bismuth magnesium titanate (P21/c)
functional: DD-r2SCANH with spin-orbit coupling
Eg^dir − Eg (DD-r2SCANH): 0.23 eV

lacunar spinel Nb4GaSe8
functional: r2SCAN, from the optical spectrum
ωp,intra: 0.95 eV

Pt3Ce3Sb4 (I-43d)
functional: r2SCAN+rVV10
volume per atom: 23.4 Å³/atom

defect chalcopyrite cadmium gallium telluride
functional: DFT-r2SCAN
net spin moment: 0.00 μB/atom

NbPS (Immm)
functional: isotropic Eliashberg theory in r2SCAN
superconducting critical temperature Tc (isotropic Migdal–Eliashberg, r2SCAN): 3.5 K
experiment: superconducting temperature = 12 K

SrO3 (Aea2)
functional: DFT-HSE06
theoretical band-gap energy: 4.46 eV

Al2SbP (I-42d)
functional: Boltzmann equation in r2SCAN
r2SCAN BTE coherent share of κ_lat at 300 K: 0.49 %
κL,max/κL,min at 300 K (r2SCAN, BTE): 1.08
lattice contribution to the thermal conductivity along the least conducting axis at 300 K, calculated by solving the BTE with the r²SCAN functional: 29.73 W/mK
⟨Γ/ω⟩ (phonon BTE, r2SCAN, 300 K): 0.40 %
κl,avg (300 K, phonon BTE, r2SCAN): 31.31 W/mK
r²SCAN κl,avg at T = 300 K and grain size d = 20 nm: 3.65 W/mK

Ti2SiN (P63/mmc), (20-21) surface
functional: DFT-r2SCAN
surface formation energy: 1.82 J m⁻²

Zn11Sc3 (Immm)
functional: DFT-r2SCAN
E_form: -0.31 eV per atom

GaPt3B (Cmcm)
functional: DFT-r2SCAN
rigidity modulus: 37 GPa
elastic modulus: 104 GPa

Pr2Ga (Pnma), (010) surface
functional: r2SCAN+rVV10
E_vac − EF: 3.31 eV

lanarkite (dilead oxide sulfate)
functional: DFT-HSE06
net spin moment: 0.00 μB/atom

A15 V3Ge(321) surface
functional: DFT-r2SCAN
surface formation energy: 2.38 J m⁻²

Sn3Ca2O8 (C2/m)
functional: DFT-HSE06
a-axis lattice thermal conductivity at 300 K (BTE, HSE06): 7.86 W/mK
b-axis lattice thermal conductivity at 300 K (HSE06, phonon BTE): 11.16 W/mK
component of the lattice thermal conductivity tensor along c at 300 K (DFT-HSE06, BTE): 12.58 W/mK
HSE06 BTE mean free path Λ50 at 50% thermal conductivity accumulation at 300 K: 64.9 nm
κL,avg (300 K, isotopically pure, BTE, HSE06): 10.41 W/mK
four-phonon scattering rate normalized to the total rate for heat-carrying phonons at 300 K (BTE at the HSE06 level): 3.2 %

Al2GaN3 (Cm)
functional: G0W0 with spin-orbit coupling
theoretical band-gap energy: 5.22 eV
experiment: Al2GaN3 (alloy, P63mc): band gap = 4.87 eV (film, optical transmittance and reflectance)

cubic KClO4 (F-43m)
functional: DFT-HSE06
theoretical minimum direct band gap: 7.22 eV
experiment: KClO4 (Pnma): band gap = 6.0 eV (approximate value)